[r2SCAN] Sc2NiAl4Si2 (space group I4/mmm): shear modulus of elasticity = 68.8 GPa, Young's modulus (Y) = 171 GPa, Poisson's ratio ν = 0.24, density = 3.51 g/cm3, bulk modulus under hydrostatic loading = 109 GPa, universal anisotropy index A^U = 0.05
[r2SCAN] SrNb4O11 (space group P6322): m_e* = 2.80 m_e
[r²SCAN+SOC] Mg2Ni6N (space group Fm-3m): spin-only saturation magnetization μ₀M_s = 0.08 T
[r2SCAN] Zr8O2N3 (space group C2/m): number of electrons in occupied 4d states per Zr atom = 2.7, centre of gravity of the occupied Zr 4d states with respect to the Fermi energy = -2.42 eV, number of electrons in occupied 2p states per O atom = 4.8, centre of gravity of the occupied O 2p states with respect to the Fermi energy = -6.97 eV, number of electrons in occupied 2p states per N atom = 4.1, centre of gravity of the occupied N 2p states with respect to the Fermi energy = -4.99 eV
[r2SCAN] BaGa2Sn6 (space group P4/mmm), 119Sn Mössbauer spectrum: average Mössbauer isomer shift (IS) referenced to CaSnO3 or SnO2 = 2.80 mm/s
[r2SCAN] EuNi2P2 (space group I4/mmm): unscreened plasma energy of the conduction electrons = 3.57 eV, lowest bare plasma energy over all polarisations = 3.32 eV, energy of the lowest plasmon mode = 17.62 eV, total solar absorptance of an opaque surface = 47 %, visible light transmittance of a 10 nm film = 34 %, hyperbolic bandwidth = 0.00 eV; vs experimental value: plasma energy 3.9 eV (single crystal, infrared reflectivity)
[r2SCAN] Ni9Ge2As (space group P4/mmm): number of electrons in occupied 3d states per Ni atom = 8.9, centre of gravity of the occupied Ni 3d states with respect to the Fermi energy = -2.14 eV, number of electrons in occupied 4s states per Ge atom = 1.5, centre of gravity of the occupied Ge 4s states with respect to the Fermi energy = -10.04 eV, number of electrons in occupied 4p states per Ge atom = 3.0, centre of gravity of the occupied Ge 4p states with respect to the Fermi energy = -5.13 eV
[r2SCAN] Ta3NbIn2C2 (space group P3m1): average volume of tantalum atoms by Bader partitioning = 14.5 Å^3, average volume of niobium atoms by Bader partitioning = 14.3 Å^3, average volume of indium atoms by Bader partitioning = 22.1 Å^3, average volume of carbon atoms by Bader partitioning = 11.2 Å^3
[r²SCAN+rVV10] K2Hg2PtCl8 (space group C2/m): V_zz at the K nucleus = -0.90 ×10²¹ V/m², asymmetry parameter of the electric field gradient at K = 0.24, modulus of the potassium nuclear quadrupole coupling e²Qq/h = 1.32 MHz, highest K NQR frequency = 0.664 MHz
[r2SCAN] Sr2Pt4In3Ge (space group P-4m2): imaginary part of the interband dielectric function at 0.5 eV = 91, imaginary part of the interband dielectric function at 0.75 eV = 46, imaginary part of the interband dielectric function at 1 eV = 37, imaginary part of the interband dielectric function at 1.25 eV = 30, imaginary part of the interband dielectric function at 1.5 eV = 20, imaginary part of the interband dielectric function at 2 eV = 14
[r²SCAN+SOC] Ba4Sb2SiSe11 (space group Cmc21): valence-band spin splitting = 0.00 meV, spin-orbit-induced spin splitting in the conduction band = 0.00 meV
[r²SCAN+U shifted to the HSE06 gap] Pb3V4O3F19 (space group Cc): RI (long-wavelength limit) = 1.73, high-frequency relative permittivity = 3.01, real refractive index (589 nm) = 1.76, Δn(λ → ∞) = 0.026, optical birefringence at 589 nm = 0.028, Abbe number = 38
[r2SCAN] AgAl4 (space group Immm): Drude plasma frequency = 9.69 eV, rms Fermi velocity ⟨v_F²⟩^(1/2) = 13.3 ×10⁵ m/s, interconnect figure of merit ρλ = 7.21 ×10⁻¹⁶ Ω m², ω_p,min = 8.79 eV, maximum plasma energy ħω_p = 10.53 eV, electrical resistivity times electron mean free path (ρ·λ) for transport along the best axis = 6.08 ×10⁻¹⁶ Ω m²
[r2SCAN] CoInGa2 (space group Cmcm): elastic stiffness C44 = 38.5 GPa, elastic stiffness C55 = 81.6 GPa, elastic stiffness C66 = 66.0 GPa
[r²SCAN shifted to the HSE06 gap] potassium hexafluoroantimonate (space group Ia-3): threshold energy for direct absorption of 10 per micrometer = 8.45 eV, direct-transition absorption coefficient α(589 nm) = 0.00 per μm, theoretical maximum power conversion efficiency of a 0.5 μm thick solar cell from direct absorption = 0.0 %
[r2SCAN] CrRh (space group Cmmm): reflectance trough wavelength = 450 nm, reflectivity at the dip wavelength = 58 %
[r²SCAN+rVV10] Sr5Bi3Br (space group P63/mcm): convex hull distance ΔE_hull = 0.0 meV per atom, cohesive energy E_c = 3.50 eV atom⁻¹, density = 6.09 g/cm3, formation energy per atom including spin-orbit coupling = -1.387 eV atom⁻¹
[HSE06] Na4PuO4 (space group C2/m): calculated VBM–CBM gap = 2.6 eV
[r2SCAN] Sr6Pd5 (space group Immm): mean atoms-in-molecules (AIM) charge on Sr = 1.27 e, mean atoms-in-molecules (AIM) charge on Pd = -1.52 e
[r2SCAN] Ca2Pd3ZnSi4 (space group P-4m2): g(E_F) = 0.35 per eV per atom
[r2SCAN] Y3NiPd2In3 (space group P-62m): number of electrons in occupied 4d states per Y atom = 2.0, centre of gravity of the occupied Y 4d states with respect to the Fermi energy = -2.27 eV, number of electrons in occupied 3d states per Ni atom = 8.9, centre of gravity of the occupied Ni 3d states with respect to the Fermi energy = -1.55 eV, number of electrons in occupied 4d states per Pd atom = 9.3, centre of gravity of the occupied Pd 4d states with respect to the Fermi energy = -3.41 eV
[r²SCAN+U] V2O3(OH) (space group Pm): fully spin-polarised energy range at the top of the valence band = 2.00 eV, absolute difference between majority- and minority-spin CBM energies = 1.19 eV
[r²SCAN+rVV10] CsRuBr6 (space group F-43m): net magnetization = 0.0 Bohr magnetons per atom
[r2SCAN] ZrMn2BC (space group Cmcm): centre of gravity of the occupied C 2p states with respect to the Fermi energy = -4.19 eV
[r2SCAN] MgWPt6 (space group P4/mmm) (remark: metallic, and in good metals electrons carry most of the heat): Pugh's ductility index (B/G) = 2.31, longitudinal elastic wave velocity (v_l) = 4.50 km s⁻¹, sound velocity v_T (shear mode) = 2.36 km s⁻¹, average speed of sound = 2.64 km s⁻¹, Debye temp. = 317 K, minimum lattice thermal conductivity = 0.83 W/m-K
[HSE06] AgCrS2 (space group R-3m): calculated smallest direct gap = 2.52 eV
[r2SCAN] La2Co2Sn (space group C2/c): maximum integrated spin magnetization within an atomic sphere = 1.60 μB, splitting between spin-up and spin-down bands averaged over the top 1 eV of filled states = 0.081 eV, avg. spin splitting (CBM to CBM + 1 eV) = 0.12 eV, maximal spin polarization P of the charge current = 18 %, energy of the lowest competing magnetic order relative to the lowest altermagnetic order = 18 meV per magnetic atom
[HSE06] Na3LuF7 (space group Cm): maximum absolute local magnetic moment on F (atomic-sphere integration) = 0.27 μB
[r²SCAN+rVV10] C4H8Cl3MnN (space group Cmc21): electron effective mass for density of states calculations = 12 m_e, conduction-band effective DOS at room temperature = 1.1e+21 per cm³, energy difference from the first conduction band to the next with the same spin = 0.00 eV, hole effective mass m_h* = 4.6 m_e, hole DOS mass m_dh = 6.5 m_e, N_v at room temperature = 4.2e+20 per cm³
[r2SCAN] Y3CoAlS7 (space group P63): V_zz at the Al nucleus = -0.24 ×10²¹ V/m², asymmetry parameter of the electric field gradient at Al = 0.00, modulus of the aluminum nuclear quadrupole coupling e²Qq/h = 0.857 MHz, highest Al NQR frequency = 0.257 MHz
[r2SCAN] La3W2N6 (space group I4/mmm): number of electrons in occupied 5d states per La atom = 1.4, centre of gravity of the occupied La 5d states with respect to the Fermi energy = -3.99 eV, number of electrons in occupied 4f states per La atom = 0.2, centre of gravity of the occupied La 4f states with respect to the Fermi energy = -2.89 eV, number of electrons in occupied 5d states per W atom = 3.7, centre of gravity of the occupied W 5d states with respect to the Fermi energy = -4.92 eV
[r2SCAN] Mg3Rh2Ag3 (space group P-62m): formation enthalpy = -0.2 eV atom⁻¹